* Au2CuSn3 [Cmcm, no. 63]: rev-vdW-DF2 (remark: doubtful: it includes the strain energy of another functional's geometry) ΔEf -0.1 eV per atom
* SrCaTe4 [P4/nbm, no. 125]: DFT-PBEsol ΔEf -1.1 eV per atom
* Cd2Cu3Si [P63/mmc]: DFT (r2SCAN) ΔEf 0.0 eV per atom
* strontium oxyorthosilicate (Sr3SiO5) [P4/ncc, no. 130]: MACE-MPA-0 (machine-learned potential) ΔEf -3.1 eV per atom
* BeAg2SnSe4 [I-42m]: DFT-PBEsol ΔEf -0.3 eV per atom
* VMn2Co [Fm-3m]: MACE-MPA-0 (machine-learned potential) ΔEf -0.1 eV per atom
* BaMg6Al2 [P4/mmm, no. 123]: DFT (LDA) ΔEf -0.1 eV per atom
* ilmenite cadmium metatitanate: hybrid DFT (HSE06) (remark: doubtful: two programs disagree under PBEsol) ΔEf -2.4 eV per atom [lab value: formation enthalpy -1231 kJ/mol (298 K, Barin's thermochemical tables)]